First-principles data

monoclinic Rb2KTlCl4 (space group P2/m, monoclinic); r2SCAN+SOC; volume: 34.1 Å³/atom
tetragonal cadmium thioindate (space group I-42m, tetragonal); DFT (PBEsol); volume: 25.0 Å³/atom; vs lab value: CdIn2S4 (Fd-3m): volume = 22.48 Å³/atom (diffraction)
tetragonal Nb3TaMo4 (space group P4/mmm, tetragonal); rMS-RPBEl; volume: 16.6 Å³/atom
monoclinic Y6Si3TeS2 (space group C2/m, monoclinic); DFT (PBEsol); volume: 23.4 Å³/atom
CsKNa2Te2 (space group P-3m1); PET-OMAD-S (machine-learned potential); volume: 36.3 Å³/atom
tetragonal WFe3Si2 (space group P4/mmm, tetragonal), +1.5% strain applied along the [100] axis; DFT (r2SCAN); volume: 11.1 Å³/atom
hexagonal NbNiAs (space group P-62m, hexagonal); DFT (r2SCAN); volume: 14.2 Å³/atom
monoclinic MgZnPbSnS4 (space group P2/m, monoclinic), -1.2% strain applied along the [010] axis; CHGNet 0.3.0 (machine-learned potential); volume: 21.2 Å³/atom
rhombohedral KLaSSe (space group R3m, rhombohedral); PET-OMat-S (machine-learned potential); volume: 31.1 Å³/atom
tetragonal Sc5Co4Pd (space group P4/mmm, tetragonal); PET-OMat-S (machine-learned potential); volume: 15.8 Å³/atom
orthorhombic SrPtO3 (space group Cmcm, orthorhombic); optB88-vdW; volume: 12.8 Å³/atom
Ba2Sn3PbO6 (space group P1); DFT (PBEsol); volume: 20.6 Å³/atom
monoclinic InGa2BAs3P (space group Cm, monoclinic); DFT (PBEsol); volume: 20.8 Å³/atom
trigonal C5Ge4Si3 (space group P3m1, trigonal); r2SCAN+SOC; volume: 12.7 Å³/atom
GaAl2N3 (space group I4/mmm), -1.6% biaxial strain in the (001) plane; DFT-LDA; volume: 8.4 Å³/atom
CdPdAu6 (space group I4/mmm), at 4 GPa; rVV10; volume: 18.0 Å³/atom